DFT results

At the PBEsol level, Ta2Mo2Co11Ni (Amm2) (-1.5% biaxial strain in the (001) plane) shows a magnetic moment per atom of 0.13 Bohr magnetons per atom. At the PBE level, Cs₂YAgF₆ (Fm3̄m, No. 225) (+4.5% biaxial strain in (110), no Poisson relaxation) (remark: doubtful) shows a reciprocal of the direction-averaged inverse hole effective mass of 2.452 mₑ. At the PBEsol level, a sheet of SnGeBi4Te8 (remark: doubtful: the gap is so narrow that the bands may be inverted) shows a CBM effective mass of 0.09 mₑ. According to SCAN, W2TeO9 (Cmmm) (+4.5% shear strain between [100] and [001]) (remark: doubtful) has a CBM effective mass of 0.26 mₑ. At the LAK level, FeSi (Pm-3m) shows an average volume per atom of 10.3 Å^3/atom. At the PBEsol level, Na₃Cu₅O₄ (Cm, No. 8) (using the In₃Cu₅O₄ cell parameters) shows a mean NN distance of 1.980 Å and an average Na-site bond length (first coordination sphere) of 2.393 Å. According to HSE06@PBE, an isolated sheet of Ge₂PtS₃Se₃ (biaxial strain ε_∥ = +0.5%) (remark: doubtful) has an IP of 6.02 eV. At the vdW-DF-cx level, θ-TaN shows a computed band-gap energy of 0.00 eV. Measurements on TaN (ε, hexagonal B35) find a band gap of 0 eV (a metal, no gap). According to GFN1-xTB (tight binding), GeSi₂ (I4̄m2, No. 119) (remark: without LO-TO splitting) has a highest optical phonon frequency at Γ of 433 1/cm. According to r2SCAN, SnMg (Fm3̄m, No. 225) has a N(E) within ~0.2 eV of E_F of 0.585 states/eV per atom and an avg. Fermi velocity v_F of 10.19 10⁵ m/s. According to PBE, AuFeSe2 (R3m) has a magnetic moment per atom of 0.93 Bohr magnetons per atom. According to r2SCAN, ZnGa₂PbO₆ (P6̄m2, No. 187) (remark: doubtful) has a N(E) within ~0.2 eV of E_F of 0.125 states/eV per atom. According to PBE+U, AgMn₂BiO₄ (P4/nmm, No. 129) has a highest spin magnetic moment among all atomic sites of 4.530 Bohr magnetons. At the PBE level, Cu₃TaTe₄ (P4̄3m, No. 215) (remark: without LO-TO splitting) shows a highest optical phonon frequency at Γ of 217 1/cm. According to r2SCAN, ordered Cs₀.₅Rb₀.₅Au (P4/mmm, No. 123) (remark: doubtful: it includes the strain energy of another functional's geometry) has an enthalpy of formation of -0.34 eV atom⁻¹. According to PBE, LaCeNiO₄ (I4mm, No. 107) (+1.5% (001) biaxial strain) (remark: doubtful) has an ε_zz (z normal to the (001) plane) of -1.483 %. According to SCAN, rhombohedral Al₄C₃ (R3̄m, No. 166) (+1.5% (0001) biaxial strain) has an E_strain of 6.765 meV atom⁻¹ and an average in-plane stress (σ_xx + σ_yy)/2 (tensile > 0) of 6.374 GPa. At the RPBE level, γ-LiAlO₂ shows a computed band-gap energy of 4.52 eV. At the PBE level, IrPtSi₂ (Pmm2, No. 25) shows a N(E) within ~0.2 eV of E_F of 0.369 states/eV per atom and an avg. Fermi velocity v_F of 5.149 10⁵ m/s. According to optB86b-vdW, FePtPdNi (Pmmm, No. 47) has a N(E) within ~0.2 eV of E_F of 0.912 states/eV per atom, an avg. Fermi velocity v_F of 2.878 10⁵ m/s, a spin polarization near the Fermi level of -59.60 % and a highest spin magnetic moment among all atomic sites of 3.118 Bohr magnetons. According to revPBE+D3(BJ), ordered AlAs₀.₅Sb₀.₅ (R3m, No. 160) has an average volume per atom of 25.2 Å^3/atom. According to LDA, In₂GaP₃ (Imm2, No. 44) (sheared by +6.75% between the [010] and [001] axes) has a lowest q = 0 optical phonon frequency ν_opt (minus sign if imaginary) of 67.02 1/cm. According to PBE, BaPbTi₂O₆ (Amm2, No. 38) (-1.5% (001) biaxial strain) has an average volume per atom of 12.8 Å^3/atom. According to PBEsol, monoclinic Ni₄B₃ (+3% (100) biaxial strain) has a N(E) within ~0.4 eV of E_F of 0.444 states/eV per atom. At the PBE level, AlGa3Sb4 (P3m1) (at 6 GPa) shows a relative volume variation of -9.890 %. At the PBEsol level, ordered Sn₀.₅Si₀.₅Se₂ (C2, No. 5) shows an average volume per atom of 30.6 Å^3/atom. According to SevenNet-l3i5 (machine-learned potential), Cu₂NiAl (Fm3̄m, No. 225) (6 GPa) (remark: without LO-TO splitting) has a highest optical phonon frequency at Γ of 320 1/cm. According to RPBE, ordered NiSn₀.₅Si₀.₅ (Pmm2, No. 25) (using the Ni₂GeSi cell parameters) has a N(E) within ~0.2 eV of E_F of 0.289 states/eV per atom and an avg. Fermi velocity v_F of 6.300 10⁵ m/s. According to MACE-MPA-0 (machine-learned potential), RuCuAl₄ (P4/mmm, No. 123) has a modulus of rigidity (Hill average) of 64.09 GPa, a Hill-averaged Young's modulus of 162.8 GPa, a C11 of 227.1 GPa, a C12 of 44.16 GPa, a C13 of 59.45 GPa and a C33 of 290.6 GPa. According to PBEsol, InGaSSe (R3m, No. 160) has a reciprocal of the direction-averaged inverse hole effective mass of 0.194 mₑ. At the r2SCAN level, antifluorite K₂Se (Fm3̄m, No. 225) (-1.5% (001) biaxial strain) shows an average volume per atom of 37.1 Å^3/atom. Experiment gives unstrained K2Se (Fm-3m) a volume of 37.69 Å³/atom (diffraction). At the PET-MAD-S 1.6+D3(BJ) (machine-learned potential) level, ordered Ge₀.₅Si₀.₅O₂ (P321, No. 150) (uniaxial strain ∥ [0001]: +2%, transverse dimensions constant) shows an E_strain of 4.377 meV atom⁻¹ and a uniaxial stress (tension positive) of 4.245 GPa.